Hf2NiGe2PS [P4/nmm] by r2SCAN → bulk modulus B0 148 GPa
layered LiCrO2 [R-3m] by r²SCAN+U → bulk modulus B0 138 GPa [expt.: bulk modulus 161 GPa]
Rh2Pd2Be3 [I4mm] by LDA → bulk modulus B0 229 GPa
NaZn3GaSe5 [P212121] by r2SCAN → bulk modulus B0 48 GPa
AlB2-type CrB2 by r2SCAN → bulk modulus B0 227 GPa [expt.: bulk modulus 230 GPa (powder, high-pressure X-ray diffraction)]
SrWO4 [P21/c] by r2SCAN → bulk modulus B0 54 GPa [expt.: SrWO4 (scheelite, I41/a): bulk modulus 63 GPa (powder, ADXRD in diamond-anvil cell)]
Th4Fe4AlSi3 [P4mm] by r2SCAN → bulk modulus B0 76 GPa
La3As2Cl2 [R-3m] by r²SCAN+D4 → bulk modulus B0 30 GPa